crystal, symmetry, case, theory, result, experiment
Co4 Fe1 Ge5 Li3 Ti2 V3, "Imm2, orthorhombic", -, r2SCAN+rVV10, volume 12.4 Å^3/atom, -
Cd4 Cs2 Hg2 Te7, "P42nm, tetragonal", -, DFT-HSE06, theoretical smallest direct gap 1.76 eV; theoretical E_gap with SO coupling 1.54 eV; density ρ 5.84 g/cm³; energy above the convex hull of competing phases 15 meV atom⁻¹, -
spinel CoRh2O4, -, -, r2SCAN+U, formation energy from the elements -1.11 eV atom⁻¹, -
Nb6V3O11, P-3m1, -, DFT-r2SCAN, magnetic moment per atom 0.00 μB/atom, -
C1 Si1, "Pbca, orthorhombic", -, DFT-HSE06, volume 10.5 Å^3/atom, C1 Si1 (R3m): volume = 10.35 Å³/atom (diffraction)
Sr3Ge2N2, P21/m, -, r2SCAN+rVV10, magnetic moment per atom 0.00 μB/atom, -
Al3 Ga4 Mg1, "P4/mmm, tetragonal", -, DFT-PBEsol, formation energy from the elements -0.01 eV atom⁻¹, -
Bi1 Cs4 Dy3 S8, "R-3m, rhombohedral", -, DFT-r2SCAN, volume 29.5 Å^3/atom, -
ordered CuSe0.5S0.5, "P4/nmm, tetragonal", -, DFT-r2SCAN, formation energy from the elements -0.13 eV atom⁻¹, -
Al4 Sn1 Te4, "Pa-3, cubic", (201)-oriented surface, DFT-r2SCAN, γ_surf 0.46 J/m2, -
Pd5Au6Sb, P4/mmm, spin-orbit: if heavy, "the Boltzmann equation for a metal (on r2SCAN's electron-phonon coupling, with PBEsol's spin-orbit correction)", "intrinsic (phonon-limited) resistivity ρ_e-ph at T = 300 K (r²SCAN plus SOC correction, if any) 14.60 μΩ·cm; minimum over directions of the phonon-limited resistivity ρ at 300 K (r2SCAN, with SOC correction if any) 14.37 μΩ·cm; maximum-to-minimum directional resistivity ratio from r2SCAN with any spin-orbit coupling correction 1.02; r2SCAN electron mean free path at 300 K, including any spin-orbit correction 12.5 nm; electron transport relaxation time τ_tr at 300 K (Drude model, r2SCAN, incl. any SOC correction) 15.0 fs; r2SCAN square-wire resistivity ρ (w = 8 nm, T = 300 K, any SOC correction included) 29.9 μΩ·cm", -
Ga1 O6 Pb1 Sb1, "P42nm, tetragonal", -, DFT-r2SCAN, volume 11.8 Å^3/atom, -
B1 Be2 N4 P1, "I-4, tetragonal", -, DFT-HSE06, volume 7.2 Å^3/atom, -
Tl2Si2O5, Fm-3m, -, DFT-r2SCAN, volume 20.8 Å^3/atom, -
Co2 Pt1, "Cmcm, orthorhombic", -, DFT-r2SCAN, magnetic moment per atom 1.40 μB/atom, -
Cs1 Pt2 S3, "R-3m, rhombohedral", -, "Meep, on r2SCAN with the gap of HSE06", wire-grid polarisation extinction ratio for 193 nm light 42.7 dB; 193 nm transmittance as a wire-grid polarizer 29 %, -